Calculated properties

| compound | symmetry | case | measured | method | remark | result |
|---|---|---|---|---|---|---|
| ordered Cd0.5Hg0.5Te(100) | Pmn21, no. 31 | 4.6 Å thick film | - | PBEsol | - | mean distance to the nearest neighbour 2.737 Å; distance between the film's outermost nuclei 2.808 Å; shortest distance between two atoms 2.735 Å |
| In4Te5S | Cm | neutral Te vacancy (site 3 of 3), 30-atom cell, from the pure elements | - | PET-OMat-S (machine-learned potential) | - | formation energy 0.8 eV |
| ordered Ge2.5Si0.5N4 | I-4, no. 82 | oxygen incorporated on the nitrogen sublattice (O_N) (next to 3 Ge), substitution level 1/16 | - | PBE+D3(BJ) | doubtful | net spin moment of the cell 0.407 μB; largest spin moment on one atom 0.104 μB |
| SbInSeTe2 | R3m, no. 160 | two-dimensional (2D) nanosheet, number of layers: 3 | - | LDA | doubtful | work function 4.5 eV |
| ThCr2Si2-type BaRu2As2 | - | phosphorus incorporated on the arsenic sublattice (P_As), substitution level 1/10 | - | PBE | - | lattice constant a 4.182 Å; lattice constant c 12.31 Å; mean distance from the doped site to its 4 nearest neighbours 2.314 Å; change in volume per atom -0.755 % |
| SrPbHfRuO6 | Pmmm | - | - | PBE | - | mean distance from Pb to its 12 nearest neighbours 2.880 Å |
| LiBO2 | P21/c, no. 14 | nitrogen incorporated on the oxygen sublattice (N_O) (4-fold site), substitution level 1/16 | - | LDA | doubtful: it includes the strain energy of another functional's geometry | substitution energy 5.6 eV |
| Al4As3Sb | Pmm2 | - | - | r2SCAN | - | calculated band gap 1.2 eV |
| ZrN | P63/mmc | (10-10) surface, 11.1 Å film | ZrN (Fm-3m): work function = 3.9 eV | WC | - | work function 2.6 eV |
| Pt3Ni4 | C2/m, no. 12 | - | - | PBE | - | shortest distance between two atoms 2.491 Å |
| SiGeS4O12 | P-1, no. 2 | - | - | r2SCAN | doubtful | hole mass (harmonic mean over directions) 3.436 m_e |
| cubic CaTiO3 | - | - | a = 3.897 Å (cubic perovskite, high-temperature phase, above 1634 K); CaTiO3 (orthorhombic perovskite, Pnma): density = 4044 kg/m³ | LDA | - | lattice constant a 3.808 Å; density 4.090 g/cm³; mean distance to the nearest neighbour 2.061 Å; mean distance from Ca to its 12 nearest neighbours 2.692 Å |
| MoSeTe | Pnma, no. 62 | two-dimensional (2D) nanosheet, 1L | - | PET-OMat-S+D3(BJ) (machine-learned potential) | - | formation energy -0.4 eV/atom |
| delafossite CuInO2(11-20) | - | 6.7 Å thick film | - | HSE06 | - | ionization energy 5.4 eV |
| HfGeSi2O8 | I-4m2, no. 119 | - | - | r2SCAN | - | volume 10 Å³/atom |
| bcc Co | - | - | Co (Fm-3m): volume = 11.13 Å³/atom (diffraction) | r2SCAN | - | volume 11 Å³/atom |
| B1 CeS | - | - | a = 5.778 Å, density = 5.94 g/cm³ (X-ray) | PBEsol | - | lattice constant a 5.598 Å; density 6.521 g/cm³; mean distance to the nearest neighbour 2.799 Å; shortest distance between two atoms 2.799 Å |
| In3P2As | P-3m1, no. 164 | carbon incorporated on the phosphorus sublattice (C_P), substitution level 1/8 | - | r2SCAN | - | substitution energy 3.5 eV |
| cubic Li3Bi | Fm-3m | neutral Bi vacancy, 32-atom cell | - | PBEsol | doubtful: the moment doesn't fit the electron count, so bands are partly filled on this k-mesh | net spin moment of the cell 0.552 μB; largest spin moment on one atom 0.041 μB |
| chalcostibite CuSbS2 | Pnma | (100) surface, 9.2 Å film | CuSbS2 (Pnma): electron affinity = 3.43 eV (XPS) | PW91 | - | electron affinity 4.2 eV |
| YScCl6 | R3, no. 146 | - | - | PBE | doubtful: it includes the strain energy of another functional's geometry | formation energy -2.3 eV/atom |
| SnSi2CGe2(010) | Imm2, no. 44 | 3.8 Å thick film | - | PBEsol | - | density of states within about 0.2 eV of the Fermi level 0.409 states/eV per atom |
| RuCuAl2(110) | P4/mmm, no. 123 | 8.6 Å thick film | - | BLYP | doubtful: it includes the strain energy of another functional's geometry | surface energy 1.1 J/m2 |
| HfZrO4 | P21/c | - | - | PBE | - | lattice constant a 5.860 Å; lattice constant b 4.882 Å; lattice constant c 5.859 Å; density 7.168 g/cm³; mean distance to the nearest neighbour 2.097 Å; β of the conventional cell 112.7 ° |
| NiAuSn2 | P-3m1 | (10-10) surface, 10.8 Å film | - | RPBE | - | work function 4.2 eV |
| InGaSeTe | P3m1, no. 156 | - | - | PBE+D3(BJ) | - | calculated gap between filled and empty levels 0.089 eV |
| ordered CdS0.8Se0.2 | R3m, no. 160 | - | - | PBEsol | - | formation energy -0.6 eV/atom |
| ZrNb2CN2 | I4/mmm, no. 139 | - | - | PBE | - | density of states within about 0.2 eV of the Fermi level 0.396 states/eV per atom |
| CuAl2-type Ta2Ni(101) | I4/mcm, no. 140 | 3.8 Å thick film | - | PET-MAD-S 1.6 (machine-learned potential) | - | surface energy 2.9 J/m2 |
| CSi4 | C2/m, no. 12 | neutral carbon on the silicon site (C_Si) (site 2 of 4), Si-rich environment, 30 atoms per supercell | - | r2SCAN | - | formation energy -1.2 eV |
| HgPbSTe | R3m | (11-20) surface, 9.6 Å film | - | PBEsol | - | mean distance to the nearest neighbour 2.650 Å; distance between the film's outermost nuclei 7.602 Å; shortest distance between two atoms 2.517 Å |
| Sc4AlInN6 | Cm, no. 8 | - | - | PBE | - | volume 11 Å³/atom |